r²SCAN gives ZrTa3C3As2 (space group P2/m) a volume of 15.2 Å³/atom. r2SCAN+U+rVV10 predicts that CuSeO4 (space group P-1) has a volume of 13.5 Å³/atom. r2SCAN+rVV10 predicts that the Pd-Cu-Be compound PdCu2Be6 (space group R-3m) has a volume of 9.2 Å³/atom. r²SCAN predicts that calcium thorium germanide (Ca4ThGe3) (space group P-31m) has a volume of 28.3 Å³/atom. r²SCAN predicts that BeInAl2AsSe4 (space group P1) has a volume of 24.0 Å³/atom. r²SCAN predicts that cesium scandium thorium selenide (CsSc3Th2Se6) (space group R-3m) has a volume of 25.1 Å³/atom. r2SCAN+rVV10 predicts that NaTmZrSe4 (space group P2/c) has a volume of 26.2 Å³/atom. r2SCAN+rVV10 predicts that CaGeAs (space group Cmcm) has a volume of 24.7 Å³/atom. r²SCAN predicts that cubic ScN has a volume of 11.4 Å³/atom. In experiments on ScN (Fm-3m), the volume is 10.94 Å³/atom (diffraction). HSE06+D3 gives potassium magnesium bismuth telluride (KMg2BiTe) (space group Pnma) a volume of 31.4 Å³/atom. r2SCAN+rVV10 gives K3Sr16Sm5SbAsS22 (space group Cm) a volume of 27.3 Å³/atom. r2SCAN+rVV10 gives Ba3Sr9Bi4I12 (space group Pm-3n) a volume of 44.3 Å³/atom.